{"formula": "In2SnI4", "sg": "C2/m", "case": "pressurized to 0.5 GPa", "xc": "PBEsol", "remark": "without LO-TO splitting", "highest zone-center phonon frequency [cm⁻¹]": 111}
{"formula": "BaInSiH", "sg": "P3m1", "xc": "PBEsol", "remark": "doubtful", "mean electronic relative permittivity": 17.43, "long-wavelength refractive index (mean over directions)": 4.175}
{"formula": "cubic antiperovskite Ca3GeO", "case": "uniaxially strained by +1.5% along [001], zero transverse strain", "xc": "HSE06", "mean distance to the nearest neighbour [Å]": 2.561, "shortest distance from O to its first shell of neighbours [Å]": 2.358, "longest distance from O to its first shell of neighbours [Å]": 2.394}
{"formula": "LaAgZn2", "sg": "R3m", "xc": "PBEsol", "elastic Debye temperature [K]": 200.7}
{"formula": "LuSeF", "sg": "P4/nmm", "xc": "PBEsol", "formation energy [eV per atom]": -2.77}
{"formula": "rock-salt TaC", "sg": "Fm-3m", "case": "+4.5% uniaxial strain along [110], other dimensions held", "xc": "LDA", "density of states within about 0.2 eV of the Fermi level [states/eV per atom]": 0.324, "mean Fermi velocity [10⁵ m/s]": 9.152, "Drude plasma energy (mean over directions) [eV]": 8.037, "resistivity times mean free path, ρλ (mean over directions) [10⁻¹⁶ Ω m²]": 7.147, "energy relative to the unstrained cell [meV/atom]": 39.20, "uniaxial stress, positive in tension [GPa]": 24.92, "measured": "unstrained TaC (Fm-3m): plasma energy 7.9 eV (fit to optical phase data)"}
{"formula": "Rb2PoCl6", "sg": "Fm-3m", "xc": "LDA", "elastic constant C44 [GPa]": 12.20, "Poisson's ratio (Hill average)": 0.317, "longitudinal speed of sound in a polycrystal [km/s]": 3.066, "transverse speed of sound in a polycrystal [km/s]": 1.587, "elastic Debye temperature [K]": 174.9}
{"formula": "BaSrSe2O8", "sg": "R-3", "xc": "PBEsol", "lowest optical phonon at the zone centre (negative if imaginary) [cm⁻¹]": 50.81, "mean electronic relative permittivity": 3.031, "long-wavelength refractive index (mean over directions)": 1.741, "birefringence (extraordinary less ordinary index)": -0.043}
{"formula": "LaZn3Si", "sg": "Fmm2", "xc": "PBEsol", "theoretical band gap [eV]": 0.00}
{"formula": "W3MoAl2C2", "sg": "P3m1", "case": "in the Nb3MoAl2C2 lattice", "xc": "r2SCAN", "density of states within about 0.2 eV of the Fermi level [states/eV per atom]": 0.616}
{"formula": "K2Ca2BiAs", "sg": "P4mm", "case": "+1.5% biaxial strain parallel to (001)", "xc": "PBEsol", "remark": "doubtful", "mean electronic relative permittivity": 6.685, "long-wavelength refractive index (mean over directions)": 2.586}
{"formula": "Na4BaAs2", "sg": "R-3m", "xc": "GW (G₀W₀@PBEsol)", "theoretical band gap [eV]": 1.21}
{"formula": "LaCuAl", "sg": "Imm2", "xc": "PET-OMat-S (machine-learned potential)", "volume [Å³ per atom]": 21.8}
{"formula": "FrPtH", "sg": "Cmcm", "xc": "PET-MAD-S 1.6 (machine-learned potential)", "volume [Å³ per atom]": 27.4}
{"formula": "Mg4SSe3", "sg": "Pm-3m", "case": "-1.5% strain applied along the [001] axis", "xc": "PBEsol", "energy relative to the unstrained cell [meV/atom]": 1.729, "uniaxial stress, positive in tension [GPa]": -1.912}
{"formula": "ScZnGaIn", "sg": "Pmmm", "xc": "WC+SOC", "density of states within about 0.2 eV of the Fermi level [states/eV per atom]": 0.323, "mean Fermi velocity [10⁵ m/s]": 7.681}